Calculated properties

Calculations on rock-salt strontium oxide (space group Fm-3m) with LDA yield a static relative permittivity of 18.2. When it is measured, the static permittivity is 13.
With r2SCAN, we obtain for AgO2 (space group Immm) (constrained to the LiO2 lattice) a near-Fermi-level density of states (DOS, window half-width ≈ 0.2 eV) of 0.685 states/eV per atom, a ħω_p (directional average) of 4.486 eV and a ρ × λ (directional average) of 8.078 10⁻¹⁶ Ω m².
With r2SCAN+rVV10, we obtain for ordered Ta0.5Nb0.5Cr2 (space group I-4m2) (remark: doubtful: it includes the strain energy of another functional's geometry) a formation energy referenced to the Fd-3m phases of TaCr2 and NbCr2 of 0.702 meV atom⁻¹.
Calculations on fluorite-type platinum dialuminide with BEEF-vdW yield a mean atomic volume of 17.6 Å3/atom. In experiments on it, the volume is 17.20 Å³/atom (diffraction).
With HSE06, we obtain for BaSrMo2O8 (space group Pm) (biaxial ε_∥ = -1.6%, (100) plane) a cell length a of 4.707 Å, a lattice parameter b of 5.762 Å, a c-axis length of 7.376 Å, a mass per unit volume of 4.543 g cm⁻³, a mean NN distance of 1.877 Å and a min. Mo–1NN distance of 1.736 Å.
Calculations on Sn2PtSeS5 (space group Cm) with r2SCAN+rVV10 yield a formation enthalpy of -0.58 eV/atom.
With r2SCAN, we obtain for ordered Ge0.625Si0.375 (space group P-4m2) a mean atomic volume of 21.7 Å3/atom.
Calculations on InGaAl2P4 (space group P-4m2) with PBEsol yield a formation enthalpy of -0.43 eV/atom.
With PBEsol, we obtain for SrCuSn (space group P63/mmc) (remark: without LO-TO splitting) a top zone-centre optical mode of 204 1/cm.
Calculations on TiSiO4 (titanium orthosilicate) (space group Pnc2) with rMS-RPBEl yield a mean atomic volume of 9.1 Å3/atom.
With LDA, we obtain for VSb2 (space group I4/mcm) (on the lattice of FeSb2) a near-Fermi-level density of states (DOS, window half-width ≈ 0.2 eV) of 0.829 states/eV per atom.
With TPSS, we obtain for ordered Sn0.25Ge0.75 (space group P-4m2) a mean atomic volume of 26.7 Å3/atom.